Calculations on Mn2MgLiGeAs [#25] with DFT-r2SCAN yield a bulk modulus K of 57 GPa.

Calculations on Ba2OTe [P4/nmm] with r²SCAN+rVV10 yield a bulk modulus K of 41 GPa.

With DFT-r2SCAN, we obtain for Sc2PrBaTlSe2S4 [#9] a bulk modulus K of 49 GPa.

With DFT-PBEsol, we obtain for Au2AgK2 [#71] a bulk modulus K of 37 GPa.

Calculations on SnAu3CsSi2Te6 [#143] with r²SCAN+rVV10 yield a bulk modulus K of 15 GPa.

Calculations on AlSi2C2N [P3m1] with DFT-r2SCAN yield a bulk modulus K of 220 GPa.

Calculations on rock salt CaPo with r²SCAN+rVV10 yield a bulk modulus K of 37 GPa.

With DFT-r2SCAN, we obtain for Ge2IrO6 [#136] a bulk modulus K of 263 GPa.

With r²SCAN+rVV10, we obtain for AcKS2 [#166] a bulk modulus K of 38 GPa.

With DFT-r2SCAN, we obtain for ZnFe3 [#225] a bulk modulus K of 162 GPa.

With DFT-r2SCAN, we obtain for CdMg2As2 [#73] a bulk modulus K of 55 GPa.

With DFT-r2SCAN, we obtain for Nd3Li4Ge4 [#71] a bulk modulus K of 61 GPa.

Calculations on SnMg2O4 [#65] with DFT-r2SCAN yield a bulk modulus K of 114 GPa.

Calculations on SnInTe2 [#166] with r²SCAN+rVV10 yield a bulk modulus K of 48 GPa.

With r²SCAN+rVV10, we obtain for Y2Ge2O7 [#12] a bulk modulus K of 132 GPa.

Calculations on Si3O6I [C2/m] with DFT-r2SCAN yield a bulk modulus K of 65 GPa.

Calculations on SnBa3Te [#62] with DFT-r2SCAN yield a bulk modulus K of 22 GPa.

With r²SCAN+rVV10, we obtain for Zn2Ir [#63] a bulk modulus K of 190 GPa.

Calculations on VTi4C5 [#87] with DFT-r2SCAN yield a bulk modulus K of 275 GPa.

Calculations on V2GaMnO8 [#2] with r²SCAN+U yield a bulk modulus K of 131 GPa.

With r²SCAN+rVV10, we obtain for AlGeSe [#166] a bulk modulus K of 38 GPa.

Calculations on IrRe3 [#194] with DFT-r2SCAN yield a bulk modulus K of 386 GPa.

Calculations on BiAl2MgSbTe [#156] with r²SCAN+rVV10 yield a bulk modulus K of 47 GPa.

Calculations on Fe3Co4Ga [R-3m] with DFT-r2SCAN yield a bulk modulus K of 210 GPa.

Calculations on AlGaSi2As2 [#156] with r²SCAN+rVV10 yield a bulk modulus K of 82 GPa.

Calculations on HfGe2N4 [#164] with r²SCAN+rVV10 yield a bulk modulus K of 122 GPa.

With r²SCAN+U, we obtain for V2CaO6 [#12] a bulk modulus K of 34 GPa. As measured, it has a bulk modulus of 49.1 GPa (powder, high-pressure synchrotron X-ray diffraction).

With r²SCAN+U, we obtain for Sr6PbFe4O10Br4Cl2 [P-4m2] a bulk modulus K of 42 GPa.

With DFT-r2SCAN, we obtain for ZrO4Se [#62] a bulk modulus K of 63 GPa.

Calculations on Fe2WB2 [#136] with DFT-r2SCAN yield a bulk modulus K of 260 GPa.

Calculations on Ba2SrAu2Al2O5 [P1] with DFT-r2SCAN yield a bulk modulus K of 61 GPa.

With DFT-r2SCAN, we obtain for Al4Os8Ge3Si6 [#15] a bulk modulus K of 218 GPa.